We ran GGA-PBEsol on Ga2AlAs3 (P3m1) (+1.6% biaxial strain in the (0001) plane) and found that its strain normal to the (0001) plane is -0.798 %.
We ran DFT-LDA on CuAu-ordered GaAlN2 (P-4m2) and found that its volume is 10.6 Å³/atom.
When InBNP (P3m1) is calculated with PET-MAD-S 1.6+D3(BJ) (machine-learned potential), the lowest optical phonon at the zone centre (negative if imaginary) is 133.8 cm⁻¹.
When LaYAl2O6 (I-42m) (-3% uniaxial strain along [001]) is calculated with HSE06 hybrid DFT, the calculated smallest direct gap is 5.435 eV.
When ScSi2TaO8 (I-4m2) (+2% uniaxial strain along [001]) is calculated with HSE06 hybrid DFT, the calculated band gap is 5.11 eV.
We ran r2SCAN meta-GGA on NbWTi2O8 (Pm) (-1% biaxial strain in the (001) plane) and found that its longest distance from W to its first shell of neighbours is 2.042 Å and its strain normal to the (001) plane is 1.210 %.
When GaAlO3 (R3c) (at 2.5 GPa) is calculated with HSE06@PBE, the calculated smallest direct gap is 5.908 eV. As measured, GaAlO3 (alloy, R-3c) has a band gap of 6.45 eV (film, XPS energy-loss onset).
When Na2SiO3 (Cmc21) (+1% biaxial strain in the (010) plane) is calculated with PET-OMAD-S (machine-learned potential), the volume is 13.1 Å³/atom. When unstrained Na2SiO3 (Cmc21) is measured, the volume is 12.58 Å³/atom (diffraction).
We ran optB88-vdW on BiVO2Se2 (Cmmm) and found that its net magnetic moment is 0.12 μB/atom.
We ran rev-vdW-DF2 on InSe (I4/mcm) and found that its formation energy is -0.46 eV/atom. Experimentally, InSe (R3m) has a formation enthalpy of -118 kJ/mol (powder, 298 K, standard enthalpy from Barin's thermochemical tables).
When Ag5CoSn2 (Pmm2) (at 2.5 GPa) is calculated with GGA-PBEsol, the density of states at the Fermi level is 0.578 states/eV per atom, the spin polarisation near the Fermi level is -52.81 % and the largest spin moment on one atom is 1.180 μB.
When Ti2MoAl (Fm-3m) is calculated with EAM (force field) (remark: without LO-TO splitting), the highest zone-center phonon frequency is 268 cm-1.
When ScYN2 (P4/mmm) is calculated with HSEsol, the calculated smallest direct gap is 0.944 eV.
When Cd5ZnS5Se (P2) is calculated with GGA-PBEsol, the volume is 24.3 Å³/atom.
We ran GGA-PBEsol on HfMn6Sn6 (P6/mmm) and found that its density of states within about 0.4 eV of the Fermi level is 0.547 states/eV per atom, its spin polarisation near the Fermi level is -2.52 % and its largest spin moment on one atom is 2.253 μB. Measurements on it find an ordered moment of 2.18 μB (powder, for Mn, 2 K, neutron diffraction).
When NaInW2O8 (P2/c) (P2/c order with 100% unlike pairs) is calculated with DFT-LDA, the volume is 11.8 Å³/atom. Experiment gives NaInW2O8 (P2/c) a volume of 12.27 Å³/atom (diffraction).
We ran HSE06 hybrid DFT on HfTi2MoO8 (Imm2) and found that its largest spin moment on one atom is 1.673 μB.
We ran optB88-vdW on Ti3TaSi4 (Pmmm) and found that its density of states within about 0.2 eV of the Fermi level is 0.558 states/eV per atom.
When Rb2MgZnF6 (P4/mmm) (-0.75% biaxial strain in the (001) plane) is calculated with PET-OMAD-S (machine-learned potential), the volume is 13.5 Å³/atom.
We ran GGA-PBE on NbC (P63/mmc) and found that its density of states within about 0.2 eV of the Fermi level is 0.466 states/eV per atom and its mean Fermi velocity is 5.769 10⁵ m/s.
We ran GGA-PBE on Eu2SeTe (R-3m) (+1.6% biaxial strain in the (0001) plane, other dimensions held) and found that its mean distance to the nearest neighbour is 3.152 Å, its shortest distance from Te to its first shell of neighbours is 3.259 Å and its longest distance from Te to its first shell of neighbours is 3.259 Å.
When BaCd2P2 (P-3m1) (+1% biaxial strain in the (11-20) plane, other dimensions held) is calculated with GGA-PBE (remark: doubtful), the mean electron effective mass is 0.09 m_e.
When Ag8S (F-43m) is calculated with rSCAN, the density of states within about 0.2 eV of the Fermi level is 0.162 states/eV per atom.
When Rb2PtC2 (P-3m1) is calculated with r2SCAN meta-GGA, the shear modulus (Hill average) is 17.78 GPa, the Young's modulus (Hill average) is 46.47 GPa, the elastic constant C11 is 39.50 GPa, the elastic constant C12 is 19.75 GPa and the elastic constant C13 is 8.12 GPa.